DFT results

As measured, CsHgBr3 (Pm-3m) has a volume of 38.42 Å³/atom (diffraction). According to DFT (PBE), CsHgBr$_3$ (#221) has a volume of 36.6 Å³ per atom.
According to DFT (PBEsol), Na$_4$MgCu (#97) has a density of states within about 0.2 eV of the Fermi level of 0.422 states/eV per atom.
According to DFT (PBEsol), Hf$_5$MoC$_4$ (#164) (P = 6 GPa) has a computed band gap of 0.00 eV.
Experimentally, unstrained CdAl2S4 (I-4) has a band gap of 3.82 eV (single crystal, 295 K, transmittance and reflectance). According to PBEsol+D3, defect chalcopyrite cadmium aluminum sulfide (biaxial ε$_∥$ = +2.4%, (110) plane) has a computed smallest direct gap of 2.672 eV.
According to PET-OMat-S (machine-learned potential), WMoP₂Cl₂ (No. 187) (remark: doubtful: it includes the strain energy of another functional's geometry) has a formation energy of -0.04 eV per atom.
According to PBE+D3(BJ), Bi6Te5Se (P3m1) (+1% uniaxial strain along [1-100]) (remark: doubtful: the gap is so narrow that the bands may be crossed or inverted) has a computed smallest direct gap of 0.112 eV.
At the PBE0@PBE level, B8N7Sb (Fmm2) shows a computed smallest direct gap of 2.867 eV.
According to DFT (PBE), InGaAl2P4 (P-42m) (-1.2% uniaxial strain along [001]) has a mean transverse strain of 0.390 %.
According to PBE+rVV10L, MnPd (#123) has a formation energy of -0.25 eV per atom.
According to PBE+U, SbNi6AsO12 (F-43m) has a largest spin moment on one atom of 1.690 μB.
When Si2N2O (Cmc21) is measured, a = 8.872, b = 5.492, c = 4.849 Å (diffraction, on the paper's own axes) and the density is 2.8 g/cm³ (theoretical (fully dense) density). According to DFT (PBEsol), sinoite (disilicon dinitride oxide) has a lattice constant a of 8.925 Å, a lattice constant b of 5.520 Å, a lattice constant c of 4.867 Å, a density of 2.775 g/cm³, a mean distance to the nearest neighbour of 1.670 Å and a shortest distance from O to its first shell of neighbours of 1.633 Å.
At the DFT (PBEsol) level, HfZrSi2O8 (I-4m2) (+4.5% biaxial strain in the (001) plane) shows a computed smallest direct gap of 4.575 eV.
Measurements on SiO2 (P3221) find a formation enthalpy of -910.9 kJ/mol (low quartz (α-quartz), 298 K). At the SevenNet-0+D3(BJ) (machine-learned potential) level, α-quartz SiO2 (P3221) shows a formation energy of -2.87 eV per atom.
At the DFT (r2SCAN) level, Re2O4Cl5 (P1) (+1.5% biaxial strain in the (001) plane) shows a largest spin moment on one atom of 0.783 μB.
In experiments on MnV2O4 (Fd-3m), the saturation moment per atom is 0.3 μB (spinel, 4.2 K). At the DFT (PBE) level, MnV2O4 (Fd-3m) (remark: not the ground state) shows a magnetic moment of 1.26 μB per atom.
According to PBE0, SnGe$_2$S$_3$ (#156) (remark: doubtful: the step to a band edge, which was taken from another method's bands, may not hold here) has a computed band gap of 0.51 eV.